Calculated properties

Compound & Symmetry & Case & Functional & Remark & Result & observed \\
\hline
orthorhombic WP$_2$ & - & - & GGA-PBEsol & - & mean atomic volume 14.5 Å^3/atom & volume = 14.64 Å³/atom (diffraction) \\
cubic ZnNiRhZr & F$\bar{4}$3m & - & RPA@r2SCAN & - & enthalpy of formation -0.55 eV/atom & - \\
monoclinic KHClI & Pm & - & r²SCAN & doubtful & hole eff. mass (directional harmonic avg.) 1.458 m_0 & - \\
Nb6PtAg & Pm-3 & - & HSE & - & density of states within about 0.2 eV of the Fermi energy 0.863 states/eV per atom & - \\
orthorhombic InCu$_3$Mg$_2$ & Cmmm & - & HSE & - & bulk modulus B$_0$ 76 GPa & - \\
α-As2Te3 & C2/m & -1.5% uniaxial strain along [001] & r2SCAN+D3(BJ)+SOC & - & energy relative to the unstrained structure 0.745 meV atom⁻¹; uniaxial stress (tension positive) -0.553 GPa & - \\
rhombohedral Ga$_2$Al$_2$LuN$_5$ & R3m & - & SevenNet-l3i5 (machine-learned potential) & - & wavenumber of the lowest-lying optical phonon at the Brillouin zone centre (negative if imaginary) 49.91 cm^-1 & - \\
rhombohedral Al$_2$InGa$_4$N$_7$ & R3m & - & PBEsol0 & - & calculated smallest direct gap 3.609 eV & - \\
cubic BN & F$\bar{4}$3m & uniaxially strained by +1.2% along [111] & CHGNet 0.3.0 (machine-learned potential) & - & energy relative to the unstrained structure 1.439 meV atom⁻¹; uniaxial stress (tension positive) 6.758 GPa & - \\
Tl2ICl & Amm2 & +1% biaxial strain in the (001) plane & rVV10 & - & longest Tl bond length in the first coordination shell 3.835 Å; out-of-plane strain ε$_⊥$ for the (001) orientation -0.475 % & - \\
Au2ZnSiS4 & Pmn21 & -3.6% biaxial strain in the (001) plane & r2SCAN0 & - & calculated band-gap energy 3.30 eV & - \\
monoclinic Sn$_3$CoY$_2$ & Cm & - & PET-OMat-S (machine-learned potential) & - & enthalpy of formation -0.51 eV/atom & - \\
rhombohedral InCsBr$_2$ & R$\bar{3}$m & - & r²SCAN & without LO-TO splitting & top zone-centre optical mode 87 cm^-1 & - \\
AgSbSe & Pmn21 & - & DFT-LDA & - & density of states within about 0.2 eV of the Fermi energy 0.340 states/eV per atom & - \\
ScBi2InO6 & R3 & - & MACE-MPA-0 (machine-learned potential) & - & G$_{Hill}$ 37.07 GPa; VRH Young's modulus 96.90 GPa; single-crystal elastic constant C11 163.8 GPa; single-crystal elastic constant C12 87.79 GPa; single-crystal elastic constant C13 39.63 GPa; single-crystal elastic constant C33 118.1 GPa & - \\
HgGa4Sb4Te & R3m & - & HISS & - & calculated band-gap energy 0.92 eV & - \\